DFT results

Formula; Space group; System; Functional; Remark; Result; measured
rhombohedral FeNaO3; #167; -; GGA-PBEsol; "not the ground state; without LO-TO splitting"; highest-frequency Γ mode without LO–TO splitting 723 cm^-1; -
trigonal HgSnS2; #156; +1.5% uniaxial strain along [11-20]; GGA-PBEsol; doubtful: it relaxed to a cell whose proportions differ from the given one's by over 8%; "elastic strain energy 1.240 meV atom⁻¹; uniaxial tensile stress (negative in compression) 0.986 GPa"; -
tetragonal Na4OI2; #139; -; r²SCAN; -; "directionally averaged lattice thermal conductivity κL at 300 K 1.236 W m⁻¹ K⁻¹; lattice thermal conductivity κ⊥ (normal to c) at 300 K 1.492 W m⁻¹ K⁻¹; lattice thermal conductivity in the c direction at 300 K 0.725 W m⁻¹ K⁻¹; mean κ_lat of the monoisotopic crystal at T = 300 K 1.236 W m⁻¹ K⁻¹"; -
TlIO3; R3m; -; DD-RSH-CAM; -; calculated bandgap 5.07 eV; -
β-HfNBr; -; -; DD-r2SCANH+SOC; -; calculated bandgap 3.30 eV; -
rhombohedral BSe; #166; -2% biaxial strain in the (0001) plane; rev-vdW-DF2; -; calculated direct band gap 3.175 eV; -
tetragonal Cu2LuLaO2S2; #99; -; GGA-PBEsol; -; Debye temperature (elastic) 279.7 K; -
hexagonal VWSi2; #187; -; BEEF-vdW; -; "electronic DOS in a window of about ±0.2 eV centered on the Fermi energy 0.615 states/eV per atom; mean magnitude of the group velocity on the Fermi surface 3.441 10⁵ m/s"; -
monoclinic CoCa3C4; #12; +1% biaxial strain in the (100) plane, other dimensions held; PET-OMat-S (machine-learned potential); doubtful: it relaxed to a cell whose proportions differ from the given one's by over 8%; lowest zone-centre optic mode frequency (negative when imaginary) 99.61 cm^-1; -
orthorhombic AlCuNi2; #47; -; TM; -; "electronic DOS in a window of about ±0.2 eV centered on the Fermi energy 0.342 states/eV per atom; mean magnitude of the group velocity on the Fermi surface 5.451 10⁵ m/s"; -
rhombohedral WZr2C2; #160; -; HSE; -; lowest zone-centre optic mode frequency (negative when imaginary) 100.8 cm^-1; -
cubic Al3Ca; #225; -; DFT-LDA; -; "C11 50.23 GPa; C12 55.52 GPa; C44 22.61 GPa"; -
tetragonal Sc2SbSe; #123; -; TPSS; -; ΔHf -1.33 eV per atom; -
Ti6ZnSn2; P-62m; -; HSE; -; ΔHf -0.22 eV per atom; -
monoclinic TiHfY2N2O4; #5; -; mBEEF; -; electron effective mass 0.87 m0; -
tetragonal Nb3C2; #127; -; r²SCAN; -; "unit-cell parameter a 6.179 angstrom; unit-cell edge length c 3.176 angstrom; D_calc 8.290 g/cc; average nearest-neighbor distance ⟨dNN⟩ 2.316 angstrom; average distance between Nb and its 4 nearest neighbours 2.378 angstrom"; -
cubic ZrAg3KSe4; #215; -; AM05; -; electron effective mass 0.27 m0; -
orthorhombic CaSrBa2S4; #65; -; vdW-DF-C09; -; ΔHf -2.38 eV per atom; -
orthorhombic ZnCaSSe; #25; -; r²SCAN; -; cell volume per atom 26.6 Å3/atom; -
monoclinic ZrHfBr5Cl; #8; -; r2SCAN+D3(BJ); -; ΔHf -1.81 eV per atom; -
rhombohedral AuHf2C; #160; on the lattice of Nb2AuC; GGA-PBEsol; -; bulk resistivity at room temperature 35.2 micro-ohm cm; -
orthorhombic Ta4Nb3HfGe4; #38; -; rev-vdW-DF2; doubtful: it includes the strain energy of another functional's geometry; ΔHf -0.39 eV per atom; -
ceria (CeO2); #225; +0.8% uniaxial strain along [110]; HSE; -; calculated direct band gap 3.634 eV; unstrained CeO2 (cubic fluorite, Fm-3m): smallest direct gap 3.27 eV (powder, UV-vis absorption)
In2SiGeO6; P31m; -; PBE0-1/3; -; "G_VRH 56.53 GPa; VRH Young's modulus 148.0 GPa; ω_max(Γ) of the simulation cell 869.9 cm^-1; alloy formation enthalpy from the P-31m parent compounds InGeO3 and InSiO3 -13.12 meV atom⁻¹; νH 0.309; polycrystalline P-wave velocity 6.334 km/s"; -
orthorhombic Na2KCsC4; #25; -; GGA-PBEsol; -; ΔHf 0.30 eV per atom; -
thortveitite-type In2Ge2O7; -; +1.5% biaxial strain in the (001) plane, other dimensions held; GGA-PBEsol; without LO-TO splitting; highest-frequency Γ mode without LO–TO splitting 956 cm^-1; -
tetragonal ZnIrSr2C; #123; -; MACE-MPA-0 (machine-learned potential); -; "G_VRH 25.83 GPa; VRH Young's modulus 67.08 GPa; C11 90.61 GPa; C12 14.72 GPa; C13 20.71 GPa; C33 263.5 GPa"; -
Ba3MgO; Pm-3m; -; HSE; -; lowest zone-centre optic mode frequency (negative when imaginary) 20.33 cm^-1; -
trigonal Sn2GePb5; #156; -; HSE; -; bulk modulus K 35 GPa; -
cubic Zn3Zr; #221; -; r2SCAN-L; -; "electronic DOS in a window of about ±0.2 eV centered on the Fermi energy 0.653 states/eV per atom; mean magnitude of the group velocity on the Fermi surface 4.349 10⁵ m/s"; -
AuCuF6; R-3; +1.5% shear strain between [0001] and [11-20]; r²SCAN; -; "elastic strain energy 0.285 meV atom⁻¹; shear stress τ 0.430 GPa"; -
cubic Ti4O; #221; on the lattice of Zr4O; GGA-PBEsol; -; "electronic DOS in a window of about ±0.2 eV centered on the Fermi energy 1.087 states/eV per atom; direction-averaged Drude plasma frequency 3.142 eV; product of resistivity and electron mean free path, averaged over directions 13.52 10⁻¹⁶ Ω m²"; -